DFT results

1. CuPPdSSe (space group Cmc21, No. 36): PBEsol volume 17.3 Å³/atom
2. elemental nitrogen (space group P63/mmc, No. 194), ε_biax = +2% in the (0001) plane: rev-vdW-DF2 (remark: doubtful: two programs disagree under rev-vdW-DF2) volume 22.6 Å³/atom
3. Ge7Sn (space group P-4m2, No. 115): r2SCAN volume 24.3 Å³/atom
4. Mg2GeO4 (space group P-3m1): rigid-ion Morse (force field) volume 11.4 Å³/atom; vs experiment: Mg2GeO4 (Fd-3m): volume 10.01 Å³/atom (diffraction)
5. As3Ba2Fe2PRh2 (space group C2, No. 5), P = 4.5 GPa: PBEsol volume 18.8 Å³/atom
6. Ti7Ni6 (space group R-3m), +1.5% biaxial strain in the (0001) plane: r2SCAN volume 13.7 Å³/atom
7. Fe2MnNi5 (space group I4/mmm, No. 139): PBEsol volume 10.8 Å³/atom
8. fluorite-type PtSn2 (space group Fm-3m), +0.75% biaxial strain in the (111) plane: r2SCAN volume 22.9 Å³/atom; vs experiment: unstrained PtSn2 (Fm-3m): volume 22.19 Å³/atom (diffraction)
9. Cl6CoSn (space group R-3, No. 148): PBEsol volume 22.0 Å³/atom
10. Al2AsGa4Sb5 (space group C2, No. 5), ε_biax = +1% in the (001) plane: MACE-MPA-0 (machine-learned potential) volume 29.0 Å³/atom
11. CrSi6V2 (space group C222, No. 21), ε_biax = +3% in the (100) plane: PET-OMat-S (machine-learned potential) volume 13.1 Å³/atom
12. CuGeP2 (space group Pmm2, No. 25): SevenNet-0 (machine-learned potential) volume 19.2 Å³/atom
13. LuSe5 (space group Cmcm), at 1.5 GPa: r²SCAN+D3(BJ) volume 25.4 Å³/atom
14. Co3Ni (space group P63/mmc, No. 194), uniaxially strained by -2.4% along [1-100]: PBEsol volume 10.2 Å³/atom
15. 27H-carborundum, uniaxially strained by +0.5% along [11-20]: r2SCAN volume 10.4 Å³/atom; vs experiment: unstrained SiC (24-layer polytype, R3m): volume 10.37 Å³/atom (diffraction)
16. 1T-TaS2 (space group P-3m1): r²SCAN+D3(BJ) volume 19.3 Å³/atom; vs experiment: TaS2 (Fmm2): volume 35.06 Å³/atom (diffraction)
17. HfNO2Y (space group I212121, No. 24): MACE-MPA-0 (machine-learned potential) volume 13.3 Å³/atom
18. ZrNBr (space group R-3m): SCAN+rVV10 volume 18.7 Å³/atom; vs experiment: ZrNBr (Pmmn): volume 21.37 Å³/atom (diffraction)
19. HfSnS2Te2 (space group P-3m1), -2% biaxial strain in the (0001) plane: r²SCAN+D3(BJ) volume 25.6 Å³/atom
20. Ca4CdSn2 (space group R-3m, No. 166), P = 8 GPa: r2SCAN volume 26.6 Å³/atom
21. AlCuNi (space group Imma, No. 74), P = 3 GPa: rVV10 volume 12.6 Å³/atom
22. NbRh (space group Pmma, No. 51): PET-OMat-S (machine-learned potential) volume 16.1 Å³/atom; vs experiment: volume 15.25 Å³/atom (diffraction)
23. Al2GaO6Sc (space group P-3m1, No. 164): PET-OMat-S (machine-learned potential) volume 10.3 Å³/atom
24. tetragonal SrHfO3 (space group I4/mcm): HSE06 volume 13.6 Å³/atom
25. Co3Ga6Ni2Rh (space group I4/mmm, No. 139), ε_biax = +1.5% in the (110) plane: PBEsol volume 12.1 Å³/atom
26. ZnCdTeSe (space group P4/mmm): PET-OMat-S (machine-learned potential) volume 24.2 Å³/atom
27. AlGa3Te6 (space group R-3, No. 148): SG4 volume 26.0 Å³/atom
28. C18H12N2O2 (space group C2, No. 5): rVV10 volume 9.8 Å³/atom
29. EuIn2Ni2 (space group C2/m, No. 12): PBEsol volume 19.7 Å³/atom
30. MoWCo4Ni2 (space group Cmmm): EAM (force field) (remark: doubtful: it relaxed to a cell whose proportions differ from the given one's by over 8%) volume 12.1 Å³/atom
31. Cu3Au-type Cu3Pd, uniaxially strained by +1.5% along [110]: OFR2 volume 12.3 Å³/atom; vs experiment: unstrained Cu3Pd (Pm-3m): volume 12.56 Å³/atom (diffraction)
32. Al7Ti2 (space group Fmmm, No. 69): EAM (force field) volume 17.5 Å³/atom